Band gap, by material and method

D022-Mn3Ga (I4/mmm). Calculations give 0.00 eV with LAK, 0.00 eV with WC, 0.00 eV with DFT (r2SCAN), 0.00 eV with optB88-vdW, 0.00 eV with DFT (PBE), 0.00 eV with r²SCAN+rVV10, 0.00 eV with DFT (PBEsol) and 0.00 eV with DFT (LDA). Measurements give 0 eV (tetragonal DO22, a metal, no gap).

BaRh2 (Fd-3m). Calculations give 0.00 eV with DFT (r2SCAN), 0.00 eV with hybrid DFT (HSE06), 0.00 eV with WC, 0.00 eV with DFT (PBEsol), 0.00 eV with r²SCAN+rVV10, 0.00 eV with r²SCAN+SOC, 0.00 eV with DFT (PBE) and 0.00 eV with DFT (LDA). Measurements give 0 eV (C15, a metal, no gap).

C15 HfZn2 (Fd-3m). Calculations give 0.00 eV with DFT (LDA), 0.00 eV with rev-vdW-DF2, 0.00 eV with LDA+SOC, 0.00 eV with vdW-DF2, 0.00 eV with DFT (PBE), 0.00 eV with DFT (PBEsol), 0.00 eV with DFT (r2SCAN) and 0.00 eV with WC. In the lab it is 0 eV (cubic Laves, MgCu2 type, a metal, no gap).

scheelite-type AgIO4. Calculations give 0.39 eV with r²SCAN+D4, 1.66 eV with hybrid DFT (HSE06), 0.00 eV with DFT (PBEsol), 0.00 eV with DFT (LDA), 0.00 eV with DFT (PBE), 0.29 eV with r²SCAN+rVV10, 0.63 eV with LAK and 0.45 eV with DFT (r2SCAN). In the lab it is 1.69 eV (direct).

Li3GaP2 (Cmce). Calculations give 2.09 eV with r²SCANh, 2.19 eV with DD-RSH-CAM with spin-orbit coupling, 1.95 eV with hybrid DFT (HSE06), 1.58 eV with DFT (r2SCAN) and 1.56 eV with r²SCAN+rVV10. In the lab it is 2.18 eV (powder, UV-Vis reflectance).

TlNi2Se2 (I4/mmm). Calculations give 0.00 eV with hybrid DFT (HSE06), 0.00 eV with DFT (PBE), 0.00 eV with revTPSS, 0.00 eV with DFT (LDA), 0.00 eV with LAK, 0.00 eV with DFT (PBEsol), 0.00 eV with DFT (r2SCAN) and 0.00 eV with rVV10. Experiment gives 0 eV (metallic, no gap).

CsLaZnTe3 (Cmcm). Calculations give 2.89 eV with DD-r²SCANH, 1.51 eV with DFT (PBEsol), 2.55 eV with DD-r²SCANH with spin-orbit coupling, 1.99 eV with DFT (r2SCAN), 1.53 eV with optB86b-vdW, 2.32 eV with hybrid DFT (HSE06), 1.59 eV with DFT (PBE) and 1.44 eV with DFT (LDA). In the lab it is 2.12 eV (orthorhombic, approximate).

La2NiMnO6 (P21/c). Calculations give 2.87 eV with HSEsol, 3.20 eV with B3LYP, 1.63 eV with DFT (r2SCAN), 2.60 eV with PBEsol+DMFT, 2.47 eV with r²SCANh, 2.92 eV with hybrid DFT (HSE06), 0.46 eV with DFT (PBEsol) and 0.72 eV with DFT (PBE). Measurements give 1.42 eV (monoclinic B-site ordered double perovskite, ceramic, UV-visible absorption) and 1.4 eV.

A15 V3Sb (Pm-3n). Calculations give 0.00 eV with hybrid DFT (HSE06), 0.00 eV with DFT (PBE), 0.00 eV with DFT (PBEsol), 0.00 eV with DFT (r2SCAN), 0.00 eV with DFT (LDA), 0.00 eV with LAK, 0.00 eV with rSCAN and 0.00 eV with WC. Experiment gives 0 eV (A15, a metal, no gap).

Ba2YInTe5 (Cmc21). Calculations give 2.24 eV with r²SCAN0, on the r²SCAN+rVV10 structure, 2.10 eV with PBE0, 0.62 eV with DFT (PBEsol), 0.59 eV with DFT (LDA), 1.55 eV with G0W0@PBE, on the r²SCAN+rVV10 structure, 1.41 eV with hybrid DFT (HSE06), 0.53 eV with vdW-DF2 and 0.76 eV with BEEF-vdW. In the lab it is 1.36 eV (powder, diffuse reflectance).

zinc-blende HgSe. Calculations give 0.00 eV with hybrid DFT (HSE06), 0.00 eV with DFT (PBE), 0.00 eV with DFT (r2SCAN), 0.00 eV with SG4, 0.00 eV with PBE0, 0.45 eV with SCAN0, 0.00 eV with DFT (PBEsol) and 0.00 eV with DFT (LDA). Experiment gives 0.0 eV (zero-gap material).

Ba2InSbSe5 (Cmc21). Calculations give 1.12 eV with r²SCAN, corrected for spin-orbit coupling, 2.09 eV with PBE0, on the r²SCAN+rVV10 structure, 0.79 eV with DFT (PBE), 1.48 eV with hybrid DFT (HSE06), 1.74 eV with G0W0@r²SCAN, plus r²SCAN's shift by spin-orbit coupling, on the r²SCAN+rVV10 structure, 2.13 eV with PBE0, 1.13 eV with DFT (r2SCAN) and 0.71 eV with DFT (PBEsol). In the lab it is 1.92 eV (powder).